{"formula": "intermetallic ZrNb2Pt", "sg": "P4_2/mmc, tetragonal", "xc": "PET-OMat-S (machine-learned potential)", "mean atomic volume [A^3/atom]": 18.4}
{"formula": "ZrTe", "sg": "P4/nmm", "case": "+1.2% biaxial strain in the (001) plane", "xc": "HSE06+D3(BJ)", "mean atomic volume [A^3/atom]": 23.0, "lab value": "unstrained ZrTe (P-6m2): volume 23.63 Å³/atom (diffraction)"}
{"formula": "intermetallic CuAu2In4", "sg": "R-3m, rhombohedral", "xc": "DFT-PBEsol", "mean atomic volume [A^3/atom]": 21.4}
{"formula": "BaMg3O4 (barium magnesium oxide)", "sg": "Pm-3m, cubic", "xc": "DFT (LDA)", "remark": "doubtful: the cell and its end members may not have kept one structure", "formation energy referenced to the Fm-3m phases of MgO and BaO [meV/atom]": 703.3}